## RbK3Zn2As2H2 in Pm, -3.6% uniaxial strain along [001]
evGW@r2SCAN results
calculated band gap: 3.2 eV

## CdZn3S4 in P3m1
r2SCAN+D3(BJ) results
calculated band gap: 2.1 eV
measured: Cd0.25Zn0.75S (alloy, P63mc): band gap = 3.2 eV (film, optical absorption)

## Bi2Te2Se in C2/m
r2SCAN+D3(BJ) results
calculated band gap: 0.5 eV
measured: Bi2Te2Se (R-3m): band gap = 0.3 eV

## cubic Hf3TaAs in #221
WC results
calculated band gap: 0.0 eV

## NaAg3TiS4 in P-43m
LAK results
calculated band gap: 1.8 eV

## tetragonal Li2InAlSe4 in #121
GGA-PBEsol results
calculated band gap: 1.5 eV

## CdSiN2 in I-42d
DD-RSH-CAM results
calculated band gap: 3.5 eV

## Sc2InN3 in P-3m1
HSE results
calculated band gap: 2.1 eV

## rhombohedral BiAlO3 in #161
HSE results
calculated band gap: 4.1 eV

## rhombohedral LaIn3Cu4O8 in #166
HSE results
calculated band gap: 2.1 eV

## hexagonal La2PdAgGe2 in #187
r2SCAN+SOC results
calculated band gap: 0.0 eV

## orthorhombic Ti4Mo3Pt in #47
HSE results
calculated band gap: 0.0 eV

## monoclinic MgSbSe2I in #12, uniaxially strained by -0.8% along [100]
HSE results
calculated band gap: 1.9 eV

## monoclinic Li3TaO4 in #12, (001) biaxial strain, ε = -2%
DFT-LDA results
calculated band gap: 2.3 eV
measured: unstrained Li3TaO4 (alloy, Fm-3m): band gap = 4.65 eV

## trigonal MgZn2O3 in #156, (0001) biaxial strain, ε = +2%
HSE results
calculated band gap: 2.8 eV
measured: MgZn2O3 (alloy, P63mc): band gap = 3.99 eV (film, optical transmission)

## tetragonal La2Pd2PAsO2 in #99
GGA-PBEsol results
calculated band gap: 0.0 eV

## tetragonal Lu3FeSb in #123, lattice parameters set to La3FeSb values
HSE results
calculated band gap: 0.0 eV

## BaPt in P63/mmc
HSE results
calculated band gap: 0.0 eV

## cubic Ca3AuN in #221
HSE results
calculated band gap: 0.0 eV

## monoclinic ZrHf2S2Se4 in #5
HISS results
calculated band gap: 1.6 eV

## monoclinic Mg2Sn2Se3Te in #8, (100) biaxial strain, ε = -3%
DFT-LDA results
calculated band gap: 0.2 eV

## tetragonal Fe4Pd5 in #139
GGA-PBEsol results
calculated band gap: 0.0 eV

## rhombohedral RbNbCl6 in #148, at 8 GPa
M06-2X results
calculated band gap: 5.8 eV

## orthorhombic Sr2AgAuCo2Si4 in #21
GGA-PBEsol results
calculated band gap: 0.0 eV

## trigonal ZrPtS3Te in #156, lattice parameters set to ZrHfS3Te values
HSE results
calculated band gap: 0.0 eV

## hexagonal TiAs in #194, uniaxially strained by +3% along [11-20]
PBEsol+DMFT results
calculated band gap: 0.0 eV

## orthorhombic HfMoGe in #62, (100) biaxial strain, ε = +3%
HISS results
calculated band gap: 0.0 eV

## tetragonal Pt2MgGa in #123
LAK results
calculated band gap: 0.0 eV

## Sn3TiS7Te in P3m1
PBEsol+DMFT results
calculated band gap: 0.0 eV

## cubic Nb3Mo in #225
GGA-PBEsol results
calculated band gap: 0.0 eV

## AgInSTe in Cc
sX-LDA results
calculated band gap: 1.0 eV

## trigonal Li3Lu2ScTe6 in #162
r²SCAN results
calculated band gap: 1.1 eV